Simulation summary

ordered SrMg0.5Zn0.5PF in P2_1/m, 2 + 2 superlattice
functional: HSE
median of the energy distribution of optical transitions: 5.561 eV

TaMoCu3Ni3 in P-6m2, 1 + 1 superlattice
functional: EAM (force field)
volume per atom: 12.2 Å³/atom

Cs2CAs2 in C2/m
functional: r2SCAN+D3(BJ)
calculated electronic band gap: 1.62 eV

Y8ON in P-1, 2 + 2 superlattice
functional: SevenNet-0 (machine-learned potential)
volume per atom: 30.2 Å³/atom

InGaBiAs in P-4m2, 2 + 2 superlattice
functional: HSE
remark: doubtful: it includes the strain energy of another functional's geometry
ΔH_f: -0.16 eV per atom

Cs2PdBiSb in Amm2, 1 + 1 superlattice
functional: SevenNet-0+D3(BJ) (machine-learned potential)
volume per atom: 37.3 Å³/atom

ScInNb2O8 in P2_1, 2 + 2 superlattice
functional: SevenNet-0 (machine-learned potential)
volume per atom: 12.4 Å³/atom

FeCoNi2 in P4/mmm
functional: WC
DOS near E_F (about ±0.4 eV): 0.844 states/eV per atom
spin polarization near the Fermi level: -41.26 %
maximum site-projected spin moment: 2.708 μ_B

Ca2LaScCu2Se6 in P-1, 2 + 2 superlattice
functional: SG4
calculated electronic band gap: 0.53 eV

Zr2Ge in I4/mcm
functional: SCAN
DOS near E_F (about ±0.4 eV): 0.537 states/eV per atom

Fe2CoNi2Ir7 in Cmm2, 2 + 2 superlattice
functional: GGA-PBEsol
ΔH_f: 0.00 eV per atom

chalcopyrite CuBSe2 in I-42d
functional: evGW0@PBEsol
threshold energy for strong absorption (10 per micrometer): 3.097 eV
reflectance at 589 nm: 27.08 %
index of refraction n for 589 nm light: 3.170
optical extinction coefficient at a wavelength of 589 nm: 0.000
index of refraction n for 193 nm light: 2.695
optical extinction coefficient at a wavelength of 193 nm: 1.532

ordered MgSnSb0.5P0.5As in P1, 2 + 2 superlattice
functional: GGA-PBEsol
ΔH_f: -0.21 eV per atom

Ti4Ga2GeC in P-3m1, 1 + 1 superlattice
functional: MVS
DOS near E_F (about ±0.4 eV): 0.601 states/eV per atom

Au3Sn in Imm2
functional: LAK
calculated electronic band gap: 0.00 eV

FeSi2 in P4/mmm
functional: HSE
calculated electronic band gap: 0.00 eV
experimental value: FeSi2 (β, Cmce): band gap 0.83 eV (single crystal, indirect, p-type, extrapolated to 0 K, exciton binding energy of 12.6 meV assumed, optical absorption)

ordered Hf0.5Zr0.5C in P6_3/mmc
functional: r²SCAN
volume per atom: 12.8 Å³/atom

NbWB4 in R3m, 1 + 1 superlattice
functional: MACE-MPA-0 (machine-learned potential)
Hill-averaged shear modulus G_H: 217.7 GPa
Young's modulus E in the Hill approximation: 527.7 GPa
highest Gamma-point phonon wavenumber of the calculated cell: 870.0 cm^-1
isotropic Poisson ratio (VRH): 0.212
longitudinal acoustic velocity (polycrystalline average): 8.049 km s⁻¹
transverse sound velocity v_t of the polycrystalline aggregate: 4.865 km s⁻¹

CdCN2 in R-3m
functional: BEEF-vdW
median of the energy distribution of optical transitions: 6.605 eV

ordered GeS0.5Te0.5 in Pm
functional: LAK
median of the energy distribution of optical transitions: 2.838 eV

InAu2Bi in Amm2
functional: r2SCAN+D4
remark: doubtful: it includes the strain energy of another functional's geometry
ΔH_f: -0.11 eV per atom

Ti10VCr in P-62m, 1 + 1 superlattice
functional: optB88-vdW
magnetic moment per atom: 0.24 μB/atom

USbTe in P4/nmm
functional: PBEsol+SOC
DOS near E_F (about ±0.4 eV): 1.906 states/eV per atom
maximum site-projected spin moment: 1.942 μ_B
maximum absolute local orbital moment: 2.673 μ_B
experimental value: ordered moment 1.93 μB (tetragonal P4/nmm, single crystal, for U, magnetization)

AuCO3 in R-3c
functional: SevenNet-l3i5 (machine-learned potential)
highest Gamma-point phonon wavenumber of the calculated cell: 1246 cm^-1

ordered Ga2Se2Te0.5S0.5 in Imm2, 1 + 1 superlattice
functional: B3LYP
calculated electronic band gap: 2.92 eV

CsPbP in R3m
functional: WC
remark: doubtful: it includes the strain energy of another functional's geometry
ΔH_f: -0.29 eV per atom

Ca2ZrPbO6 in C2/m
functional: SevenNet-l3i5 (machine-learned potential)
compression modulus: 132 GPa

ordered Ta0.5Nb0.5S2 in P-6m2, 3 + 3 superlattice
functional: OFR2
DOS near E_F (about ±0.4 eV): 0.676 states/eV per atom

VPd2 in Immm
functional: rMS-RPBEl
volume per atom: 14.1 Å³/atom
experimental value: volume 14.18 Å³/atom (diffraction)

NiPtSi in P4/nmm
functional: N12-SX
DOS near E_F (about ±0.4 eV): 0.088 states/eV per atom

Nb2Pd3Pt3 in Pmmn, 2 + 2 superlattice
functional: GGA-PBEsol
volume per atom: 15.2 Å³/atom

MgSnSi2O6, two-dimensional (2D) nanosheet
functional: r²SCAN
remark: doubtful
ionization potential: 4.77 eV